compound; space group; system; method; remark; result; observed
Al5 Rh4 Ti1; No. 123; -; PBEsol; -; electrical resistivity at 300 K 16 μΩ-cm; -
Pd3PtGe; Pm; -; r2SCAN; -; calculated band gap 0.0 eV; -
P2 Sc1 Ti1 V2; No. 107; constrained to the ScZrV2P2 lattice; r2SCAN; -; lowest optical phonon frequency at Γ (imaginary shown as negative) 177.5 1/cm; -
Ru6Zn4SiGe; C2/m; -; r2SCAN; -; volume 13 Å³ per atom; -
HfAu2Al; P63/mmc; -; PET-OMat-S (machine-learned potential); -; lowest optical phonon frequency at Γ (imaginary shown as negative) 50.50 1/cm; -
Ag4 Br5 Na1; No. 139; -; PBEsol; -; "hole effective mass (harmonic mean over directions) 0.642 m₀; Voigt–Reuss–Hill shear modulus 11.14 GPa; VRH-averaged elastic modulus E 30.83 GPa; c11 57.16 GPa; c12 41.69 GPa"; -
Au1 Hf1 Sc2; No. 123; -; OFR2; -; volume 21 Å³ per atom; -
Mg4HgSTe4; R3m; -; PBEsol; -; volume 31 Å³ per atom; -
Ba2Nb2O7; C2/m; +3% uniaxial strain along [010]; GW (G0W0 from PBEsol); -; calculated band gap 5.7 eV; -
YAgSe2; P3m1; -; rSCAN; -; calculated band gap 2.1 eV; -
MgZrRuAu; P4mm; -; PBEsol; -; electrical resistivity at 300 K 25 μΩ-cm; -
rock-salt GaN; Fm-3m; -; r2SCAN; -; volume 9 Å³ per atom; GaN (P63mc): volume 11.52 Å³/atom (diffraction)
ZnTeO4; P2/c; -; DD-PBE0+SOC; -; calculated band gap 3.5 eV; -
Li4TiSnN4; C2/m; -; r2SCAN+D3(BJ)-ATM; -; E_form -0.8 eV atom⁻¹; -
K2NiF4-type Ba2SnO4; -; uniaxial [110] strain of +2%, laterally clamped; r2SCANh+SOC; -; calculated Eg (direct) 4.425 eV; -
As1 In4 P2 Sb1; No. 156; -; PET-OMat-S (machine-learned potential); -; "Voigt–Reuss–Hill shear modulus 19.63 GPa; VRH-averaged elastic modulus E 51.70 GPa; c11 74.84 GPa; c12 33.53 GPa; c13 29.24 GPa; c33 90.14 GPa"; -
Ba2 I1 N1; No. 166; -; PET-OMAD-S (machine-learned potential); -; lowest optical phonon frequency at Γ (imaginary shown as negative) 52.62 1/cm; -
Cr1 Nb5; No. 123; -; PET-OMat-S (machine-learned potential); -; lowest optical phonon frequency at Γ (imaginary shown as negative) 25.75 1/cm; -
AlGa3SbAs3; Pm; -; PET-OMat-S (machine-learned potential); without LO-TO splitting; top zone-centre optical mode 321 1/cm; -
K1 Na2 O4 Sb1; No. 121; constrained to the RbNa2SbO4 lattice; TASK; -; calculated Eg (direct) 4.733 eV; -
ScCoH6; R-3m; -; r2SCAN0; -; calculated Eg (direct) 2.968 eV; -
Cs2PbCl2At2; I4/mmm; +2% uniaxial strain along [110]; r2SCAN; -; volume 46 Å³ per atom; -
Pt2 Rh1 Sc1; No. 123; -; PBEsol+DMFT; -; "largest screened d-shell local moment in the paramagnetic phase 0.117 μ_B; max. instantaneous d moment 1.216 μ_B; effective mass enhancement 1.077"; -
TiSiC2; P63mc; -; PET-OMAD-S (machine-learned potential); -; bulk modulus K 181 GPa; -
Ca1 Co1 Mn1 P2; No. 119; -; PET-OMat-S (machine-learned potential); without LO-TO splitting; top zone-centre optical mode 416 1/cm; -
Ag1 Ni4 Zn5; No. 123; -; PBEsol; -; E_form -0.2 eV atom⁻¹; -
MgGa2GeN4; I-42m; -1% uniaxial strain along [001]; PBEsol+D3(BJ); -; calculated Eg (direct) 2.148 eV; -
Nb3 O10 V1; No. 6; -; LDA; doubtful: it includes the strain energy of another functional's geometry; E_form -2.8 eV atom⁻¹; -
Ba1 O3 Zn2; No. 71; -; LDA; -; volume 13 Å³ per atom; -
Ba2SrH3O3Br3; R3; -1% uniaxial strain along [11-20]; r2SCAN; -; volume 21 Å³ per atom; -
VPt; Pm-3m; -; r2SCAN; -; E_form -0.4 eV atom⁻¹; -
Al2 Ba1 S4; No. 97; -; optB88-vdW; -; Debye temperature (elastic) 301.6 K; -